First-principles data

Th<sub>2</sub>PtSnGe<sub>2</sub> (thorium platinum tin germanide) (Imm2), NSP calculation by r2SCAN+rVV10 -> atomic volume 23.5 A^3/atom
As1 O5 Sb1 (C2/c) by r2SCAN+rVV10 -> atomic volume 13.2 A^3/atom [expt.: As1 O5 Sb1 (P212121): volume = 14.04 Å³/atom (diffraction)]
Cl1 N1 Np1 (P4/nmm) by r2SCAN meta-GGA -> atomic volume 17.6 A^3/atom
cubic CsMgPO<sub>4</sub>·6H<sub>2</sub>O by r2SCAN meta-GGA -> atomic volume 10.1 A^3/atom [expt.: volume = 10.09 Å³/atom (295 K, diffraction)]
Sr<sub>3</sub>WN<sub>4</sub> (strontium tungsten nitride) (Pbca) by r2SCAN meta-GGA -> atomic volume 18.6 A^3/atom
Ge2 Pt1 Si1 Th1 (I4mm) by r2SCAN+rVV10 -> atomic volume 18.9 A^3/atom
Ba3CaTb8Pd4O20 (I4) by HSE06 hybrid DFT -> atomic volume 13.8 A^3/atom
Ge3SiO8 (C2/m) by r2SCAN meta-GGA -> atomic volume 8.9 A^3/atom
YPtSb (yttrium platinum antimonide) (F-43m) by r2SCAN meta-GGA -> atomic volume 23.8 A^3/atom [expt.: volume = 23.05 Å³/atom (diffraction)]
BaLa3Ga5Si (Amm2) by r2SCAN meta-GGA -> atomic volume 26.6 A^3/atom
ZnGeO<sub>3</sub> ilmenite by DFT (PBEsol) -> atomic volume 9.9 A^3/atom
Br2 Cl4 K2 Zr1 (P4/mnc) by r2SCAN+rVV10 -> atomic volume 28.7 A^3/atom